We ran r²SCAN-L on S3SeTaTi [P3m1, trigonal] (same cell size and shape as HfTaS3Se) and found that its N(E) within ~0.2 eV of EF is 0.482 states/eV per atom.
We ran r2SCAN on La2MgNa [Pmm2, orthorhombic] and found that its ρ is 4.119 g/cm^3, its average nearest-neighbor distance is 3.462 Å, its unit-cell edge length a is 3.583 Å, its b is 4.933 Å, its unit-cell parameter c is 7.415 Å and its mean distance between the sodium site and the 12 closest atoms is 3.646 Å.
When ω-iron is calculated with HSE06, the frequency of the lowest Γ-point optical mode (negative values denote imaginary frequencies) is -36.30 cm-1.
We ran DSH on O1-nickel dioxide [P-3m1, trigonal] and found that its calculated Eg is 2.53 eV.
We ran LDA on Ba2ZnGe [Amm2] and found that its calculated Eg is 0.00 eV.
We ran HSE06 on monoclinic zirconium molybdate [C2/c, monoclinic] (ε_[010] = -2.4%, uniaxial) and found that its calculated minimum vertical band gap is 4.435 eV.
When Ag2HgSiTe4 [Pmn2_1, orthorhombic] is calculated with HSE06, the calculated Eg is 0.77 eV.
We ran r2SCAN on Ag3F2Se [Immm, orthorhombic] (remark: without LO-TO splitting) and found that its maximum zone-center phonon frequency (no LO-TO splitting) is 244 cm-1.
We ran PBEsol on SiSn [I212121] and found that its cell volume per atom is 26.6 A^3/atom.
In experiments on MgTi2O5 (Cmcm), the static permittivity is 17.4 (powder, microwave dielectric measurement). We ran PBEsol on magnesium dititanate (MgTi2O5) [Cmcm, orthorhombic] and found that its static dielectric constant is 10.5.
We ran HSE06+D3(BJ) on F6NO2Ru [Cmmm, orthorhombic] (at p = 6 GPa) (remark: without LO-TO splitting) and found that its maximum zone-center phonon frequency (no LO-TO splitting) is 2543 cm-1.
We ran PBEsol on C4HfTaW2 [Cmmm, orthorhombic] and found that its Debye temperature from elastic constants is 568.0 K.
We ran optPBE-vdW on AlCdGaNa2Te8Zn3 [P1, triclinic] and found that its cell volume per atom is 33.5 A^3/atom.
When SiTa [Pnma, orthorhombic] (ε_[001] = +1%, uniaxial) is calculated with HSE06, the cell volume per atom is 15.2 A^3/atom.
When AsB4P2Sb [P-4m2, tetragonal] (ε_[001] = -1.5%, uniaxial) is calculated with optB88-vdW, the calculated minimum vertical band gap is 0.815 eV.
When Co2Ge2La [I4/mmm, tetragonal] is calculated with LDA, the N(E) within ~0.2 eV of EF is 0.885 states/eV per atom.
We ran r²SCANh+SOC on CdHg2S5SeZn3 [Cm, monoclinic] (+3.6% biaxial strain parallel to (001)) and found that its cell volume per atom is 23.8 A^3/atom.
When F4Lu3S4Sc [I4mm, tetragonal] is calculated with r2SCAN (remark: doubtful), the hole effective mass (harmonic mean over directions) is 0.506 mₑ.
When Hg4MnSe2Te3 [Imm2, orthorhombic] is calculated with PBEsol (remark: not the ground state), the magnetization M is 0.49 μB per atom.
When LiHfRhSn [F-43m] is calculated with PET-OMAD-S (machine-learned potential), the longitudinal wave velocity of the polycrystalline aggregate is 4.510 km s⁻¹, the transverse elastic wave velocity in the polycrystal is 2.414 km s⁻¹ and the Debye temperature from elastic constants is 317.2 K.
We ran r2SCAN on HfIn6 [Fm-3m] and found that its cell volume per atom is 25.0 A^3/atom.
When Cd3Sc4Sn4Zn [Imm2, orthorhombic] is calculated with PET-MAD-S 1.6 (machine-learned potential), the compression modulus is 73 GPa.
We ran LDA on KLiNaSb [R3m, rhombohedral] and found that its formation energy from the elements is -0.52 eV atom⁻¹.
When La2PtNiZn4 [Amm2] is calculated with SevenNet-l3i5 (machine-learned potential), the Hill shear modulus is 17.52 GPa, the Hill-averaged Young's modulus is 48.71 GPa, the ν (Hill average) is 0.390, the longitudinal wave velocity of the polycrystalline aggregate is 3.434 km s⁻¹, the transverse elastic wave velocity in the polycrystal is 1.457 km s⁻¹ and the Debye temperature from elastic constants is 180.8 K.
We ran r2SCAN on Au3In [Pmmn] (remark: without LO-TO splitting) and found that its maximum zone-center phonon frequency (no LO-TO splitting) is 153 cm-1.
When Al2In4NSb5 [Pm, monoclinic] is calculated with PET-OMat-S (machine-learned potential), the formation energy from the elements is 0.02 eV atom⁻¹.
When HfTa2N [P4/nmm] (at 6 GPa) is calculated with SCAN+rVV10, the cell volume per atom is 14.3 A^3/atom.
We ran AM05 on Ag2FrRbTe2 [P-3m1, trigonal] and found that its elastic stiffness coefficient c13 is 8.75 GPa, its elastic stiffness coefficient c33 is 28.60 GPa, its elastic stiffness coefficient c44 is 10.13 GPa, its ν (Hill average) is 0.257, its longitudinal wave velocity of the polycrystalline aggregate is 2.682 km s⁻¹ and its transverse elastic wave velocity in the polycrystal is 1.533 km s⁻¹.
When KRhSSe [R3m, rhombohedral] is calculated with PET-MAD-S 1.6 (machine-learned potential), the cell volume per atom is 21.5 A^3/atom.
When AsGaInSb [P4/nmm, tetragonal] is calculated with PET-MAD-S 1.6 (machine-learned potential) (remark: without LO-TO splitting), the maximum zone-center phonon frequency (no LO-TO splitting) is 167 cm-1.
We ran HSE06 on HLuS [P-6m2, hexagonal] (remark: doubtful: it includes the strain energy of another functional's geometry) and found that its formation energy from the elements is -1.64 eV atom⁻¹.
When F2KRb [R-3m, rhombohedral] is calculated with CAM-B3LYP, the calculated minimum vertical band gap is 10.93 eV.